formula & symmetry & system & functional & remark & result & observed \\
\hline
monoclinic ordered Zr$_{0.5}$Ti$_{0.5}$Si$_2$ & C2/m & -0.8% biaxial strain in the (100) plane & PET-MAD-S 1.6 (machine-learned potential) & - & cell volume per atom 15.3 Å3/atom & - \\
cubic CoCaCr$_4$O$_8$ & F$\bar{4}$3m & - & r²SCAN & not the ground state & magnetization M 1.07 μB/atom & - \\
ZnAu2PbSn2 & R3m & - & LDA & - & formation enthalpy -0.04 eV/atom & - \\
trigonal TiO$_2$ & P3$_2$21 & - & SevenNet-0 (machine-learned potential) & - & relative energy vs. the P3121 polymorph 1.63 meV/atom & - \\
hexagonal Pb$_3$SeTe$_2$ & P$\bar{6}$m2 & - & MACE-MPA-0 (machine-learned potential) & - & elastic tensor component C$_{44}$ 17.69 GPa & - \\
hexagonal Cu$_4$As$_2$Se & P$\bar{6}$m2 & - & GGA-PBEsol & - & formation enthalpy 0.26 eV/atom & - \\
rhombohedral ordered ZnSe$_{0.5}$Te$_{0.5}$ & R3m & - & PBE+D3(BJ) & - & cell volume per atom 25.3 Å3/atom & - \\
rhombohedral InGaO$_3$ & R$\bar{3}$ & +1.2% biaxial strain in the (0001) plane & GLLB-SC & - & average electron effective mass 0.24 m_e & - \\
1T-PtSe$_2$ & P$\bar{3}$m1 & +2.4% biaxial strain in the (0001) plane & r2SCAN+rVV10 & doubtful: it relaxed to a cell whose proportions differ from the given one's by over 8% & density of states N(E) averaged over approximately E$_F$ ± 0.2 eV 0.184 states/eV per atom; ΔE vs. the undeformed cell 11.88 meV/atom; average in-plane stress (tensile positive) 3.812 GPa & - \\
tetragonal WO$_3$ & P4/nmm & -0.8% biaxial strain in the (001) plane & PET-MAD-S 1.6 (machine-learned potential) & - & lowest zone-center optical phonon frequency (negative if imaginary) -102.4 cm⁻¹ & - \\
monoclinic ordered Hf$_{0.5}$Zr$_{0.5}$Ge$_2$SiO$_8$ & C2/m & -1.5% biaxial strain in the (001) plane & GGA-PBEsol & - & a-axis lattice constant 8.762 Å; cell length b 5.762 Å; c 10.14 Å; density ρ 6.256 g/cm^3; mean NN distance 1.865 Å; distance from germanium to the closest atom in its first coordination shell 1.875 Å & - \\
cubic HgSO$_4$ & F$\bar{4}$3m & - & SevenNet-0 (machine-learned potential) & - & formation enthalpy -0.91 eV/atom & HgSO4 (Pmn21): formation enthalpy = -707.4 kJ/mol (powder, standard thermochemical table) \\
Li2NiP2O7 & Imma & - & PET-OMat-S (machine-learned potential) & - & Voigt–Reuss–Hill shear modulus 19.00 GPa; VRH Young's modulus 47.24 GPa; Poisson's ratio (Hill) 0.243; longitudinal wave velocity of the polycrystalline aggregate 4.583 km s⁻¹; transverse acoustic velocity v$_T$ in polycrystalline form 2.670 km s⁻¹; Debye temperature derived from elastic moduli 377.0 K & - \\
Ga4AlP5 & R3m & -2.25% biaxial strain in the (0001) plane, other dimensions held & LDA & - & mean NN distance 2.301 Å; distance from gallium to the closest atom in its first coordination shell 2.299 Å; maximum first-shell bond length around gallium 2.318 Å & - \\
trigonal ordered Na$_{0.5}$Li$_{0.5}$TaO$_2$ & P$\bar{3}$m1 & -0.8% biaxial strain in the (0001) plane & GGA-PBEsol & - & ΔE vs. the undeformed cell 2.098 meV/atom; average in-plane stress (tensile positive) -4.394 GPa & - \\
trigonal CdSnNSb & P3m1 & - & WC & - & calculated energy band gap 0.00 eV & - \\
trigonal ordered GaTe$_{0.25}$Se$_{0.75}$ & P3m1 & +1% uniaxial strain along [0001] & PBE+D3(BJ) & without LO-TO splitting & highest optical phonon frequency at Γ 296 cm⁻¹ & - \\
TaNbN2 & Pmma & - & PET-OMat-S (machine-learned potential) & - & bulk modulus K 338 GPa & - \\
tetragonal Ga$_2$AlP$_3$ & I$\bar{4}$m2 & -0.5% uniaxial strain along [100] & HSE06@PBE & - & calculated energy band gap 2.23 eV & - \\
PdNi2Si3 & P4mm & - & LDA & - & a-axis lattice constant 3.176 Å; c 14.34 Å; density ρ 7.072 g/cm^3; mean NN distance 2.315 Å & - \\
ZrTi5N6 & C2/m & -2% biaxial strain in the (001) plane & SevenNet-l3i5 (machine-learned potential) & - & ΔE vs. the undeformed cell 12.69 meV/atom; average in-plane stress (tensile positive) -10.33 GPa & - \\
CdPbPCl & P3m1 & - & rev-vdW-DF2 & - & cell volume per atom 25.3 Å3/atom & - \\
brizziite (NaSbO$_3$) & - & +2.4% biaxial strain in the (0001) plane & GGA-PBE & - & a-axis lattice constant 5.514 Å; c 16.07 Å; density ρ 4.540 g/cm^3; mean NN distance 2.106 Å; distance from antimony to the closest atom in its first coordination shell 2.037 Å; maximum first-shell bond length around antimony 2.063 Å & unstrained NaSbO3 (E2_2 (ilmenite type), R-3): a = 5.33, c = 15.98 Å; unstrained NaSbO3 (R-3): density = 4.8 g/cm³ (powder, commercial grade, about 95% pure) \\
trigonal RbAu$_3$O$_2$ & P$\bar{3}$m1 & - & GGA-PBE & - & average electron effective mass 1.29 m_e & - \\